First-principles data

| Compound | Symmetry | experiment | Functional | Remark | Result |
|---|---|---|---|---|---|
| TiPt6Pd | P4/mmm | - | PBEsol | - | B0 267 GPa |
| monoclinic GaAl2N2Sb | P21 | - | r2SCAN | without LO-TO splitting | top zone-centre optical mode 659 1/cm |
| orthorhombic NiAg5 | Cmmm | - | HSEsol | - | computed band gap 0.00 eV |
| orthorhombic lanthanum(III) sulfide | Pnma | volume 25.78 Å³/atom (diffraction) | N12 | - | cell volume per atom 24.1 Å³ per atom |
| monoclinic CsGaSe2 | C2/c | - | LDA | - | direction-averaged hole mass mh (harmonic mean) 1.047 mₑ |
| rhombohedral Ba2CuAu | R3m | - | LDA | - | mean density of states in a window of roughly ±0.2 eV centred on EF 0.645 states/eV per atom; avg. Fermi velocity vF 3.729 10⁵ m/s |
| trigonal CaAg2Se2 | P-3m1 | - | PBEsol | - | electron effective mass 0.08 mₑ |
| orthorhombic ordered Ga0.8Al0.2P0.8Sb0.2 | Imm2 | - | GFN1-xTB (tight binding) | - | cell volume per atom 23.1 Å³ per atom |